* CdSnI3Br (Cm), sheet, 1 layer: rev-vdW-DF2 average nearest-neighbor distance 2.964 angstrom, geometric thickness (center to center of the outermost atoms) 3.741 angstrom, cell length a 4.299 angstrom, b-axis length 7.538 angstrom
* CoNi2Cu3 (P3m1), Ga substituting for Ni (next to 6 Cu and 6 Ni), 12.5% Ga: PBEsol density of states N(E) averaged over approximately EF ± 0.4 eV 0.802 states/eV per atom, degree of spin polarisation around EF -42.44 %, net μ_spin per cell 8.247 μB, highest spin moment of any atom 1.588 μB
* Sn2SSe3 (Pc): rev-vdW-DF2 atomic volume 25.5 Å³/atom
* vacancy-ordered double perovskite Cs₂PtI₆: PBE calculated Eg 0.56 eV [lab value: band gap = 1.3 eV (powder, experimental gap)]
* V₂HfTa₂C₅ (Immm, no. 71), (010) face, 6.6 Å thick: PBEsol workfunction 3.62 eV
* PbSnS₂ (P2₁/m, no. 11), two-dimensional (2D) nanosheet, 3-layer: rev-vdW-DF2 (remark: doubtful) VBM depth below vacuum 4.77 eV
* delta′-NbN (P63/mmc), Ta substituting for Nb, 1 in 18: PBE ΔE_sub 0.12 eV
* NaNCO (R3m, no. 160), (112̄0) face, 5.2 Å thick: LDA VBM depth below vacuum 6.21 eV